* NaCl-type barium selenide (110), 6.9 Å thin film: PBEsol IP 3.55 eV; vs experiment: BaSe (cubic, Fm-3m): ionisation energy = 4.7 eV (298 K, photoelectric threshold)
* LaMg₄Si₃ (P4/mmm, no. 123), neutral H interstitial defect, 32-site supercell: PBEsol maximum change in position of a host atom 0.235 Å
* HfSn₃Si₂Ge₂O₁₆ (Pmm2, no. 25): vdW-DF-cx (remark: doubtful: it includes the strain energy of another functional's geometry) heat of formation -2.22 eV per atom
* RuNi₃ (001) (Pmmn, no. 59), 8.6 Å thin film: PBE (remark: doubtful: it includes the strain energy of another functional's geometry) surface energy 2.42 J/m²
* Ni2Ge (P63/mmc), (10-10) surface, 3.5 Å film: PBE surface energy 1.45 J/m²
* Co (Fm-3m), (001) surface, 3.5 Å film: PBEsol net magnetization 1.78 Bohr magnetons per atom
* Hf₂ZrCN₂ (P-3m1, no. 164), neutral C-on-N antisite defect, 24-atom supercell, referenced to the pure elements: revPBE (remark: doubtful: it includes the strain energy of another functional's geometry) formation energy 1.44 eV
* HgTe (F-43m): PBEsol V/N 34.5 Å³ per atom; vs experiment: volume = 33.85 Å³/atom (diffraction)
* ordered Tl₃Ta₀.₅Nb₀.₅Se₄ (P-43m, no. 215): r2SCAN+rVV10 hole effective mass mh* harmonically averaged over directions 0.690 m0
* YScInN₃ (100) (Imm2, no. 44), 8.4 Å thin film: PET-OMat-S (machine-learned potential) surface energy 2.07 J/m²
* Lu2O3 (P-3m1), (0001) surface, 11.3 Å film: PBE+D3 (remark: doubtful: it includes the strain energy of another functional's geometry) surface energy 0.89 J/m²
* B1 rubidium fluoride: PBEsol total (electronic + ionic) dielectric constant 7.0; vs experiment: static permittivity = 6.5 (NaCl structure, 300 K, 500 Hz to 20 MHz)
* CoAl₆ (I4/mmm, no. 139): EAM (force field) wavenumber of the lowest-lying optical phonon at the Brillouin zone centre (negative if imaginary) 72.41 cm^-1
* LaCuOSe (P4/nmm): PBEsol V/N 17.4 Å³ per atom; vs experiment: volume = 18.19 Å³/atom (diffraction)
* silver indium telluride (11-20) (R3m, no. 160), 4.4 Å thin film: PBEsol average nearest-neighbor distance 2.829 Å, geometric slab thickness excluding atomic radii 3.551 Å, minimum interatomic distance 2.792 Å
* ordered Mg₀.₂Cd₀.₈S₀.₂Te₀.₈ (010) (Cm, no. 8), 4.6 Å thin film: r2SCAN average nearest-neighbor distance 2.638 Å, geometric slab thickness excluding atomic radii 3.141 Å, minimum interatomic distance 2.466 Å
* MnFeNi₂ (100) (I-4m2, no. 119), 7.0 Å thin film: PET-OMat-S (machine-learned potential) (remark: not the ground state) surface energy 2.31 J/m²
* FeCo, thin film exposing the (110) face, thickness ~10 Å, Ru replacing the outermost Co atoms: WC N(E) within ~0.2 eV of EF 1.056 states/eV per atom, spin polarization around the Fermi energy -12.40 %, largest on-site spin moment 2.743 μ_B
* CaMg₂Sb₂ (10-11) (P-3m1, no. 164), 10.6 Å thin film: PBE IP 4.96 eV
* nickel phosphorus trisulfide (C2/m, no. 12), neutral vacant S site (site 2 of 2), 30-site supercell: vdW-DF2 computed width of the largest electronic gap close to EF 0.322 eV, computed E_gap (HOMO-LUMO) 0.097 eV; vs experiment: undoped NiPS3 (C2/m): band gap = 1.6 eV
* Ag₂Cu₃Se₄ (P-43m, no. 215), neutral vacant Ag site (site 2 of 2), 36-atom supercell, referenced to the pure elements: PET-OMat-S (machine-learned potential) formation energy 0.05 eV
* TaSnS₄ (P2/m, no. 10), two-dimensional structure, number of layers: 1: LDA cleaving energy 0.23 J/m²
* BaCdPF (100) (P4/nmm, no. 129), 13.1 Å thin film: HSE06 computed bandgap energy 1.81 eV
* ordered In₁.₅Ga₀.₅O₃ (R3, no. 146): revPBE+D3(BJ) computed width of the largest electronic gap close to EF 1.214 eV, computed E_gap (HOMO-LUMO) 1.214 eV
* TaW2Mo3 (Cmm2), (010) surface, 4.5 Å film: PBEsol electron work function 4.66 eV
* lonsdaleite (C) (P63/mmc), As substituting for C, 1 in 48: PBE+D3 (remark: doubtful: it includes the strain energy of another functional's geometry) substitution energy E_sub 9.56 eV
* TaW2ZrSe6S2 (Pm): r2SCAN+D3(BJ) mean separation ⟨d⟩ between sulfur and its 3 closest neighbors 2.459 Å, mean separation ⟨d⟩ between selenium and its 3 closest neighbors 2.590 Å
* α-lithium oxide (111), 13.2 Å thin film: PBE+D3(BJ) surface energy 1.05 J/m²
* BiSbSeTe₂ (R3m, no. 160): RPBE+D3 hole effective mass mh* harmonically averaged over directions 0.249 m0, G_Hill 19.19 GPa, aggregate Young's modulus Y (VRH) 47.19 GPa, C11 72.63 GPa, C12 20.54 GPa
* ordered LiTa₀.₅Nb₀.₅O₃ (R-3, no. 148), neutral vacant Nb site, 40-site supercell: PBEsol net μ_spin per cell 5.001 μ_B, largest on-site spin moment 0.539 μ_B
* rutile VO2 (P42/mnm): WC N(E) within ~0.2 eV of EF 0.516 states/eV per atom, spin polarization around the Fermi energy 93.14 %, largest on-site spin moment 0.826 μ_B
* Ni₂AsI, thin film exposing the (11-20) face, thickness ≈ 8 Å, indices referred to the ordered cell: LDA computed bandgap energy 0.00 eV